Computed values

Bi2Ge2O7 in C2/m; hybrid DFT (HSE06); calculated band gap 3.16 eV
orthorhombic HfGeTe3 in Pnma, temperature: 300, doping: 20; r2SCAN with spin-orbit coupling; electron conductivity effective mass m*c (n = 10²⁰ cm⁻³, T = 300 K) 0.46 m_0; peak thermoelectric power factor (PF) for electrons at room temperature with a constant relaxation time of 10 fs 13.9 μW/(cm K²); maximum n-type power factor along the best axis at room temperature (τ = 10 fs) 42.0 μW/(cm K²); conductivity effective mass at a hole concentration of 10²⁰ cm⁻³ and 300 K 0.67 m_0; peak thermoelectric power factor (PF) for holes at room temperature with a constant relaxation time of 10 fs 9.4 μW/(cm K²); maximum p-type power factor along the best axis at room temperature (τ = 10 fs) 28.4 μW/(cm K²)
TiGeO4 in Cmmm, (100) surface; DFT (r2SCAN); adsorption energy of intact H2 (r²SCAN) -0.10 eV
cubic antiperovskite La3AlN; DFT (r2SCAN); V/N 26.5 Å^3/atom
(111) cubic TiIr surface in Pm-3m; r2SCAN+rVV10; surface energy per unit area 2.00 J/m2
triclinic Zr7O8N4 in P1, Cu_{i} center; DFT (r2SCAN); effective volume of one added copper atom 8.2 Å3; M_tot(host cell + one Cu atom) − M_tot(host cell) 0.00 μ_B
NiZnSn in F-43m; RPA on RPBE's orbitals, for r2SCAN's lowest face; surface energy γ (RPA) 1.22 J/m2
ZrSe2 in R-3m; hybrid DFT (HSE06); calculated direct gap Eg^dir 1.84 eV; calculated band gap including spin-orbit coupling 0.85 eV [experiment: ZrSe2 (P-3m1): smallest direct gap = 1.61 eV, band gap = 1.18 eV]
monoclinic Ta4Nb2C5 in C2/m; DFT-LDA; bulk modulus 290 GPa
(001) orthorhombic GdCdIn2 surface in Cmcm; DFT (r2SCAN); vacuum work function 3.69 eV
(311) cubic ordered Ge0.125Si0.875 surface in P-43m; HSE06, as a correction to r2SCAN+rVV10; HSE06 E_vac − E_VBM at the most stable surface 5.14 eV; electron affinity (EA) from the HSE06 hybrid functional 4.18 eV
orthorhombic CuBi in Pmma; r2SCAN+rVV10; G 16 GPa; E-modulus 43 GPa
cubic TiSiO4 in F-43m; r2SCAN+rVV10; calculated band gap 4.60 eV
orthorhombic FeNi2 in Immm; DFT (r2SCAN); bulk modulus 203 GPa
D03 LaMg3; DFT (r2SCAN); mean formation energy of a set of vacancies 0.81 eV
monoclinic Sr4AlSn5O16 in Cm; DFT (r2SCAN); bulk modulus 99 GPa
SmMn6Sn6 in P6/mmm, (20-21) surface; RPBE; surface energy per unit area 0.93 J/m2
rhombohedral Ba6YO7 in R-3; r2SCAN+rVV10; magnetic moment per atom 0.00 μ_B/atom
Zn3Ta2O8 in C2/c; the study of doping limits (r2SCAN, against HSE06's band edges); depth of the n-type pinning level below the bottom of the conduction band 0.98 eV; p-type pinning level E_pin − E_VBM 1.67 eV
CuIn3As2Se2 in P-4m2; r2SCAN+rVV10; bulk modulus 62 GPa
tetragonal S4N2 in P42nm; r2SCAN+rVV10; magnetic moment per atom 0.00 μ_B/atom
(01-15) rhombohedral Dy3S2 surface in R-3m; DFT (r2SCAN) (remark: on (01−15), next to Dy); r2SCAN energy of H2 fragments coadsorbed on neighboring sites -2.14 eV
columbite-type MgNb2O6; hybrid DFT (HSE06) (remark: without LO-TO splitting); highest optical phonon frequency at Γ 930 cm^-1 [experiment: MgNb2O6 (Pbcn): highest zone-centre phonon = 906.8 cm⁻¹ (powder, doped, Raman)]
Ta4Nb8O28ClF3 in Cmmm; hybrid DFT (HSE06); formation energy per atom -2.78 eV atom⁻¹
orthorhombic PuNi2Ga in Pmma; r2SCAN+rVV10; ρ_calc 11.23 g/cm³; formation energy with respect to competing phases 8 meV/atom; atomisation energy per atom 4.56 eV atom⁻¹; electronic density of states at the Fermi level N(EF) 0.60 per eV per atom
hexagonal GaHf3N2 in P63/mmc; DFT (r2SCAN); ρ_calc 12.44 g/cm³; formation energy with respect to competing phases 52 meV/atom; atomisation energy per atom 6.68 eV atom⁻¹; electronic density of states at the Fermi level N(EF) 0.36 per eV per atom
monoclinic LiSbO2 in C2/c; DFT (r2SCAN); electronic contribution to the dielectric constant from r2SCAN 3.93
β-PbTeO3; r2SCAN+rVV10; ρ_calc 7.63 g/cm³; formation energy with respect to competing phases -13 meV/atom; atomisation energy per atom 4.10 eV atom⁻¹ [experiment: PbTeO3 (tetragonal): density = 7.59 g/cm³ (calculated from X-ray cell)]
tetragonal CaLa2S4 in I-42d; DFT (r2SCAN); ρ_calc 4.49 g/cm³; formation energy with respect to competing phases 14 meV/atom; atomisation energy per atom 5.59 eV atom⁻¹ [experiment: CaLa2S4 (phase not stated): density = 4.53 g/cm³ (cubic)]
cubic Li4Sn3O8 in P4132; DFT (r2SCAN); formation energy per atom -1.97 eV atom⁻¹
(110) tetragonal NdAlGe surface in I41md; DFT (r2SCAN); vacuum work function 3.82 eV
(100) orthorhombic HfPdAu2 surface in Pmmn; DFT (r2SCAN); surface energy per unit area 1.48 J/m2